With r²SCAN, we obtain for In2BSb3 in P-3m1 (+2% biaxial strain in the (11-20) plane, other dimensions held) a DOS near E<sub>F</sub> (about ±0.2 eV) of 0.418 states/eV per atom and a mean in-plane stress (negative in compression) of 1.734 GPa.
Calculations on a sheet of ZnPb2O3 with HSE yield an ionisation energy of 5.00 eV.
With DFT-LDA, we obtain for TiWCoAl<sub>5</sub> in #123 a cell volume per atom of 14.0 A^3/atom.
Calculations on MnTi2SnO6 in R3 (+2% biaxial strain in the (0001) plane) with r²SCAN yield a largest single-site spin moment (m<sub>max</sub>) of 4.519 μ_B.
With SevenNet-0 (machine-learned potential), we obtain for CdZn2Ga2O6 in R3m (remark: without LO-TO splitting) a highest-frequency Γ mode without LO–TO splitting of 618 1/cm.
With PW91, we obtain for GeSi<sub>3</sub>O<sub>8</sub> in #81 (ε<sub>biax</sub> = +0.5% in the (001) plane) a cell volume per atom of 14.7 A^3/atom.
As measured, Ti (α (hcp), P63/mmc) has a bulk modulus of 105.1 GPa. Calculations on titanium in #225 with EAM (force field) yield a compression modulus of 99 GPa.
With PET-OMat-S (machine-learned potential), we obtain for Co<sub>4</sub>NiSi<sub>10</sub> in #12 (uniaxial strain ∥ [001]: -1.6%) a cell volume per atom of 12.8 A^3/atom.
As measured, HgI (I4/mmm) has a band gap of 2.37 eV (at 300 K, by optical absorption, on a single crystal). Calculations on moschelite (mercurous iodide) (pressure: 3 GPa) with GW (G0W0@PBE) yield a computed band-gap energy of 1.52 eV.
Calculations on GdLa<sub>3</sub>Cu<sub>5</sub>As<sub>8</sub> in #38 with PBE+U yield an a of 5.794 angstrom, a lattice parameter b of 5.808 angstrom and a unit cell dimension c of 20.24 angstrom.
Measurements on unstrained C (lonsdaleite (hexagonal diamond), P63/mmc) find a density of 3.51 g/cm³ (calculated density). Calculations on C in R-3m (+1% biaxial strain in the (0001) plane) with rev-vdW-DF2 yield an a of 2.493 angstrom, a crystal density of 2.185 g cm⁻³, a mean nearest-neighbour distance of 1.439 angstrom, a shortest C–neighbor distance in the first coordination shell of 1.439 angstrom, a longest C bond length in the first coordination shell of 1.439 angstrom and an ε<sub>⊥</sub> (normal to the (0001) plane) of 0.323 %.
With GW (G0W0@PBE), we obtain for stannous fluoride in #225 a computed smallest direct gap of 5.104 eV.
Calculations on a 2D sheet of WMoS<sub>4</sub> (in-plane uniaxial ε = +2%, ⊥ shortest lattice translation) with GGA-PBE yield a conduction band minimum below the vacuum level of 4.13 eV.
Calculations on Hf<sub>3</sub>Nb<sub>2</sub>WN<sub>6</sub> in #65 with GGA-PBE yield a DOS near E<sub>F</sub> (about ±0.4 eV) of 0.441 states/eV per atom.
Calculations on ScGaO<sub>3</sub> in #155 (using the ScAlO<sub>3</sub> cell parameters) with r2SCAN+rVV10 yield an effective mass of electrons of 0.57 mₑ.
Calculations on Au<sub>2</sub>NaClBr<sub>2</sub> in #156 (pressure: 1 GPa) with GGA-PBE yield a cell volume per atom of 23.7 A^3/atom.
With GGA-PBE, we obtain for Hf<sub>2</sub>VCN<sub>2</sub> in #164 (remark: doubtful) a DOS near E<sub>F</sub> (about ±0.2 eV) of 0.455 states/eV per atom.
Calculations on SrCaGaNbO6 in I-4 with GGA-PBEsol (remark: doubtful) yield an effective mass of electrons of 1.85 mₑ.
Calculations on In<sub>2</sub>AlP<sub>2</sub>As in #8 with GGA-PBEsol (remark: without LO-TO splitting) yield a highest-frequency Γ mode without LO–TO splitting of 413 1/cm.
With GGA-PBE, we obtain for MnFePt<sub>2</sub> in #119 (remark: not the ground state) a DOS near E<sub>F</sub> (about ±0.2 eV) of 0.788 states/eV per atom, an average Fermi velocity of 3.065 10⁵ m/s, a spin polarization near E<sub>F</sub> of -24.28 % and a largest single-site spin moment (m<sub>max</sub>) of 3.567 μ_B.
With GGA-PBEsol, we obtain for TiNbSiGe in Pmmm (+3% uniaxial strain along [001], other dimensions held) a mean nearest-neighbour distance of 2.622 angstrom, a shortest Ge–neighbor distance in the first coordination shell of 2.599 angstrom and a longest Ge bond length in the first coordination shell of 3.041 angstrom.
With vdW-DF2, we obtain for HfZrNbS<sub>6</sub> in #156 (remark: doubtful: it includes the strain energy of another functional's geometry) a heat of formation of -1.57 eV atom⁻¹.
With HSE, we obtain for Al2NP in P-6m2 a computed band-gap energy of 1.28 eV.
Calculations on Cr<sub>4</sub>TiCN<sub>4</sub> in #156 with GGA-PBE yield a net spin moment of 0.11 μB/atom.
Calculations on CoTiF<sub>6</sub> in #225 (ε<sub>biax</sub> = -3% in the (001) plane) with r²SCAN (remark: not the ground state) yield a net spin moment of 0.38 μB/atom.
Calculations on TaRuCo2 in P4/mmm with GGA-PBEsol (remark: without LO-TO splitting) yield a highest-frequency Γ mode without LO–TO splitting of 240 1/cm.
Calculations on B3Al4NAs6 in R3m with GGA-PBEsol yield a heat of formation of -0.11 eV atom⁻¹.
Experiment gives AlCl3 (C2/m) a volume of 22.09 Å³/atom (diffraction). Calculations on aluminum chloride in #150 with GGA-PBE yield a cell volume per atom of 22.2 A^3/atom.
Experiment gives unstrained CdF2 (Fm-3m) a band gap of 8.0 eV (approximate). Calculations on fluorite cadmium fluoride (ε<sub>biax</sub> = +0.8% in the (111) plane) with HSE06@PBE yield a computed band-gap energy of 4.90 eV.
In the lab, BaMnSb2 (I4/mmm) shows an ordered moment of 3.95 μB (for Mn, at 4 K, by neutron diffraction, on a single crystal). With GGA-PBEsol, we obtain for BaMnSb2 in I4/mmm (+2.4% biaxial strain in the (100) plane, other dimensions held) a largest single-site spin moment (m<sub>max</sub>) of 3.693 μ_B, a strain energy E<sub>s</sub> of 9.532 meV atom⁻¹ and a mean in-plane stress (negative in compression) of 2.164 GPa.
With r²SCAN, we obtain for WVO<sub>4</sub> in #65 (remark: doubtful: it includes the strain energy of another functional's geometry) a heat of formation of -2.40 eV atom⁻¹.
In experiments on GaP (F-43m), the volume is 20.24 Å³/atom (diffraction). Calculations on gallium phosphide with SevenNet-l3i5 (machine-learned potential) yield a cell volume per atom of 20.9 A^3/atom.